Computed values

HgWO4 in I41/a | MACE-MPA-0 (machine-learned potential) (remark: without LO-TO splitting) | highest zone-center phonon 859 cm-1 [experiment: HgWO4 (C2/c): highest zone-centre phonon 924 cm⁻¹ (powder, Raman scattering at ambient pressure)]